{"compound": "Na3Ag2F5", "space_group": "R-3m", "method": "SevenNet-l3i5 (machine-learned potential)", "lowest optical phonon at the zone centre (negative if imaginary) [cm⁻¹]": 28.33}
{"compound": "hcp cadmium", "system": "+1.5% uniaxial strain along [11-20]", "method": "PBE", "lowest optical phonon at the zone centre (negative if imaginary) [cm⁻¹]": 40.71}
{"compound": "tetragonal SnTi2BaS6", "space_group": "P4/mmm, tetragonal", "method": "PET-OMAD-S (machine-learned potential)", "lowest optical phonon at the zone centre (negative if imaginary) [cm⁻¹]": -131.3}
{"compound": "rhombohedral sodium bismuth titanate", "space_group": "R3, rhombohedral", "system": "+1.6% uniaxial strain along [0001]", "experiment": "NaBiTi2O6 (alloy, R3c): refractive index = 2.321 (film, transmission fringes)", "method": "r²SCAN", "lowest optical phonon at the zone centre (negative if imaginary) [cm⁻¹]": 92.73, "mean electronic relative permittivity": 5.810, "long-wavelength refractive index (mean over directions)": 2.410, "birefringence (extraordinary less ordinary index)": -0.226}